With r2SCAN+rVV10, we obtain for Li2Cd3Te4 in No. 215 a static relative permittivity of 10.
With DFT-r2SCAN, we obtain for Ca4HoAl15 in R-3m a ratio of the second-largest to the largest principal plasma energy of 0.96, a fraction of incident solar radiation absorbed by a flat surface of 31 %, a visible light transmittance of a film 10 nm thick of 9 %, a LSPR quality factor −ε′/ε″ (λ = 532 nm) of 0.78, a reflectance at 532 nm of 76 % and an absolute reflectance anisotropy between polarizations at 532 nm of 0 points.
Calculations on LuN in No. 225 with DFT-r2SCAN yield a lowest zone-center optical phonon frequency of 214 cm⁻¹ and a highest Γ-point phonon frequency without LO–TO splitting of 214 cm⁻¹. In experiments on LuN (Fm-3m), the highest zone-centre phonon is 273 cm⁻¹ (film, far-infrared FTIR).
With r2SCAN+DMFT at 600 K with J = 1.2 eV and a fixed double counting, paramagnetic, with an assumed rate for phonons, we obtain for Mn3SbN in No. 115 (j: 1.2, double counting: fixed, bands: r2scan, kelvin: 600) (remark: sensitive to the assumed scattering) a paramagnetic DMFT Seebeck coefficient at 600 K of 9 μV/K.
Calculations on Sb2As4Te3 in No. 164 with r2SCAN+D4 yield an enthalpy of formation of 0.0 eV/atom.
With r2SCAN+U, we obtain for RhVO4 in No. 12 a theoretical smallest direct gap of 1.40 eV and a theoretical energy gap including spin-orbit interaction of 1.33 eV.
With DFT-r2SCAN, we obtain for SrTe3O8 in No. 84 a ρ of 6.24 g/cc, an energy above the convex hull of competing phases of -24 meV/atom and a cohesive energy of 4.15 eV/atom.
With r2SCAN+U, we obtain for SrV2O4 in No. 20 an enthalpy of formation of -2.7 eV/atom.
With DFT-HSE06, we obtain for BaGa(BO3)F2 in P63/m a theoretical band gap Eg of 7.2 eV.
With DFT-HSE06, we obtain for RhTa5O14 in No. 2 a theoretical smallest direct gap of 3.35 eV.
With r2SCAN+rVV10, we obtain for Zn3SiAs2Se2 in No. 115 an enthalpy of formation of -0.5 eV/atom.
With r2SCAN+rVV10, we obtain for Gd2CoIrB4 in No. 11 a net spin moment of 0.0 μB/atom.